compound, space group, system, functional, remark, result, measured
HfYNO2, "I212121, No. 24", -, optB88-vdW+U, -, mean atomic volume 13.1 A^3/atom, -
PbHgLi2O4, "I-42m, No. 121", -, DFT (r2SCAN), doubtful: it relaxed to a cell whose proportions differ from the given one's by over 8%, conduction-band effective mass 0.21 mₑ, -
CdPb3Se4, "R-3m, No. 166", -, DFT-PBEsol, without LO-TO splitting, highest Γ-point phonon frequency 153 cm⁻¹, -
Ag3Ir2, "R-3m, No. 166", -, DFT (LDA), doubtful: it includes the strain energy of another functional's geometry, E_form 0.31 eV/atom, -
Mg2NF, "I41/amd, No. 141", -, DFT (r2SCAN), -, E_form -2.02 eV/atom, -
K, "Im-3m, No. 229", -, DFT-PBEsol, -, total EPC strength λ 0.133; electronic mean free path at T = 300 K 36.80 nm, "electron–phonon coupling constant 0.13 (empirical, from tunnelling, Tc and specific heat)"
2H β-GaSe, -, at 2 GPa, DFT (LDA), -, calculated Eg 0.75 eV, GaSe (P63/mmc) at ambient pressure: band gap 2.0 eV
CaN2Cl2, "C2/m, No. 12", +0.8% biaxial strain in the (001) plane, r²SCAN+D3(BJ), -, lowest ω_opt(Γ) (< 0 if imaginary) 37.99 cm⁻¹, -
AlRuSr2O6, "Fm-3m, No. 225", -, SevenNet-0 (machine-learned potential), not the ground state, mean atomic volume 11.8 A^3/atom, -
ordered W0.75Mo0.25C, "Amm2, No. 38", -, DFT (LDA), -, E_form -0.23 eV/atom, -
AuFrSe, "Cmcm, No. 63", on the lattice of FrAuS, DFT (r2SCAN), without LO-TO splitting, highest Γ-point phonon frequency 248 cm⁻¹, -
Ac4SeS3Br4, "I-42m, No. 121", -, DFT-PBEsol, -, calculated Eg 2.79 eV, -
InN, -, -4.5% biaxial strain in the (10-10) plane, GFN1-xTB (tight binding), -, mean atomic volume 16.6 A^3/atom, unstrained InN (P63mc): volume 15.39 Å³/atom (diffraction)
Sc2NS, R3m, -, BEEF-vdW, -, E_form -1.83 eV/atom, -
vacancy-ordered double perovskite SnRb2Br6, -, +1.5% biaxial strain in the (001) plane, PET-MAD-S 1.6 (machine-learned potential), -, energy relative to the unstrained structure 0.494 meV per atom; half-trace of the in-plane stress tensor (compression negative) 0.160 GPa, -
AuScS2, "P3m1, No. 156", -, PET-MAD-S 1.6 (machine-learned potential), without LO-TO splitting, highest Γ-point phonon frequency 369 cm⁻¹, -